We ran PET-OMat-S (machine-learned potential) on Ca5ZnO6 (space group P-6m2) (+1.5% biaxial strain in the (0001) plane) and found that its V/N is 16.4 Å^3/atom.

When LaLuAl2O6 (space group I-42m) is calculated with SevenNet-0 (machine-learned potential), the V/N is 10.6 Å^3/atom.

When HfTi2Ta3N6 (space group Pmm2) (+0.75% uniaxial strain along [001]) is calculated with DFT-PBE, the lattice parameter a is 3.093 angstrom, the b-axis lattice constant is 4.374 angstrom, the lattice parameter c is 9.419 angstrom, the density is 11.74 g cm⁻³, the average nearest-neighbor distance ⟨dNN⟩ is 2.174 angstrom and the smallest first-neighbour distance of titanium is 2.138 angstrom.

We ran DFT-PBEsol on orthorhombic LiLa4AuO8 (space group Cmmm) (+1.5% uniaxial strain along [001]) and found that its theoretical lowest direct bandgap is 1.743 eV.

When orthorhombic LiInOTe (space group Pmm2) (-1.5% biaxial strain in the (001) plane) is calculated with DFT-r2SCAN (remark: doubtful: it relaxed to a cell whose proportions differ from the given one's by over 8%), the minimum optical phonon frequency ω_min at the Γ point (imaginary modes negative) is 59.73 1/cm.

We ran PET-OMat-S (machine-learned potential) on Ge3Si3N8 (space group C2) and found that its Voigt–Reuss–Hill shear modulus is 126.9 GPa and its Young's modulus E in the Hill approximation is 318.2 GPa.

When hexagonal TaWCo6 (space group P-6m2) (-1.2% biaxial strain in the (11-20) plane) is calculated with EAM (force field), the V/N is 12.3 Å^3/atom.

When TiNb3Ru4 (space group Cmmm) is calculated with DFT-PBE, the V/N is 15.5 Å^3/atom.

We ran PBE+D3(BJ) on CuGaS2 (space group P4/mmm) (-2.4% uniaxial strain along [001]) and found that its lattice parameter a is 3.564 angstrom, its lattice parameter c is 4.820 angstrom, its density is 5.353 g cm⁻³, its average nearest-neighbor distance ⟨dNN⟩ is 2.410 angstrom, its smallest first-neighbour distance of copper is 2.410 angstrom and its distance from copper to the furthest atom in its first coordination sphere is 2.520 angstrom. Experiment gives unstrained CuGaS2 (gallite, I-42d) a density of 4.37 g/cm³ (X-ray density).

We ran DFT-r2SCAN on wurtzite BP (space group P6_3mc) (-1% biaxial strain in the (0001) plane) and found that its lattice parameter a is 3.156 angstrom, its lattice parameter c is 5.295 angstrom, its density is 3.039 g cm⁻³, its average nearest-neighbor distance ⟨dNN⟩ is 1.942 angstrom, its smallest first-neighbour distance of phosphorus is 1.942 angstrom and its distance from phosphorus to the furthest atom in its first coordination sphere is 1.976 angstrom. When unstrained BP (sphalerite, F-43m) is measured, the density is 2.89 g/cm³ (300 K, pycnometry).

We ran DFT-r2SCAN on Fe3CoB2 (space group Fmm2) (+2.4% uniaxial strain along [010]) and found that its net spin moment is 1.39 μB/atom.

We ran PET-MAD-S 1.6 (machine-learned potential) on rocksalt SnSe (space group Fm-3m) and found that its V/N is 27.4 Å^3/atom. When it is measured, the volume is 27.27 Å³/atom (diffraction).

We ran DFT-PBEsol on orthorhombic CoAuAg2 (space group Pmm2) (spins ferromagnetic) and found that its lattice parameter a is 2.731 angstrom, its b-axis lattice constant is 4.660 angstrom, its lattice parameter c is 4.816 angstrom, its density is 12.78 g cm⁻³ and its average nearest-neighbor distance ⟨dNN⟩ is 2.723 angstrom.

When an atomically thin sheet of SnGe3S2Se2 is calculated with GLLB-SC, the theoretical lowest direct bandgap is 2.320 eV.

We ran DFT (LDA) on half-Heusler TiNiSi and found that its theoretical lowest direct bandgap is 1.246 eV.

We ran DFT-PBEsol on ZrSi3O8 (space group P3m1) and found that its V/N is 19.9 Å^3/atom.

When AuCu3-type LaPd3 is calculated with rev-vdW-DF2, the V/N is 18.9 Å^3/atom. As measured, it has a volume of 18.89 Å³/atom (diffraction).

We ran DFT-PBEsol on HgZnPI (space group Pmm2) (-2% biaxial strain in the (001) plane) (remark: doubtful) and found that its direction-averaged hole mass mh (harmonic mean) is 0.336 m_e.

When tetragonal NiCuAl (space group I-4m2) is calculated with MACE-MPA-0 (machine-learned potential), the minimum optical phonon frequency ω_min at the Γ point (imaginary modes negative) is 175.4 1/cm.

When CuPt-ordered GaP0.5As0.5 (+2% uniaxial strain along [11-20]) is calculated with DFT-PBE, the V/N is 22.5 Å^3/atom.

When trigonal TaAlN2 (space group P-3m1) is calculated with SevenNet-l3i5 (machine-learned potential), the Voigt–Reuss–Hill shear modulus is 169.5 GPa, the Young's modulus E in the Hill approximation is 424.2 GPa, the single-crystal elastic constant C11 is 583.5 GPa, the single-crystal elastic constant C12 is 191.4 GPa, the single-crystal elastic constant C13 is 71.27 GPa and the single-crystal elastic constant C33 is 724.3 GPa.

We ran DFT-PBE on triclinic NaHZnP2O7 (space group P-1) (-3% uniaxial strain along [100]) (remark: doubtful) and found that its direction-averaged hole mass mh (harmonic mean) is 2.968 m_e.

When rhombohedral HfWCSi (space group R3m) (+1.6% biaxial strain in the (0001) plane, other dimensions held) is calculated with r2SCAN+rVV10, the D(E) averaged from about 0.2 eV below to about 0.2 eV above EF is 0.217 states/eV per atom and the Fermi velocity averaged over the Fermi surface is 3.585 10⁵ m/s.

We ran DFT-PBEsol on LiOsO3 (space group R-3c) (-3% biaxial strain in the (0001) plane) and found that its D(E) averaged from about 0.2 eV below to about 0.2 eV above EF is 0.573 states/eV per atom, its strain energy per atom is 16.94 meV atom⁻¹ and its ⟨σ∥⟩ (tension positive) is -9.185 GPa.